First-principles data

When copper(I) bromide-V (external pressure of 2 GPa) is calculated with PET-OMAD-S (machine-learned potential), the average volume per atom is 18.8 A^3/atom. In experiments on CuBr (F-43m) at ambient pressure, the volume is 23.09 Å³/atom (diffraction).
We ran PBE on wurtzite gallium phosphide (P63mc) and found that its formation enthalpy is -0.41 eV per atom. Experimentally, GaP (cubic, F-43m) has a formation enthalpy of -102 kJ/mol.
When HfWVC3 (P-3m1) (P-3m1 ordering, 33% unlike pairs) is calculated with PET-OMat-S (machine-learned potential), the arithmetic mean of the Voigt and Reuss shear moduli is 177.8 GPa, the E_VRH is 442.3 GPa, the largest normal-mode wavenumber at the simulation cell's Brillouin-zone center is 700.4 1/cm and the relative energy E_rel (reference: P3m1 ordering) is 5.278 meV/atom.
We ran rev-vdW-DF2 on SnZnO2 (Pm) (at 1.5 GPa) and found that its d_max from O to its first coordination shell is 2.135 angstrom and its relative volume variation is -8.455 %.
When ScZrMnCo (P4mm) is calculated with LDA (remark: doubtful: it includes the strain energy of another functional's geometry), the formation enthalpy is -0.17 eV per atom.
When Mo4BCP2 (P-3m1) is calculated with r2SCAN, the average volume per atom is 12.8 A^3/atom.
When rock-salt GeS (Fm-3m) is calculated with LDA, the average volume per atom is 18.5 A^3/atom. In experiments on GeS (Pnma), the volume is 20.48 Å³/atom (diffraction).
When rock-salt zinc oxide (Fm-3m) (biaxial ε_∥ = +3%, (001) plane) is calculated with PBE, the mass density is 6.458 g/cm^3, the average nearest-neighbor distance ⟨d_NN⟩ is 2.096 angstrom, the minimum first-shell coordination distance d_min of O is 2.096 angstrom, the d_max from O to its first coordination shell is 2.234 angstrom and the (001) out-of-plane strain is -3.377 %. Experimentally, unstrained ZnO (rock salt, Fm-3m) has a density of 6.91 g/cm³.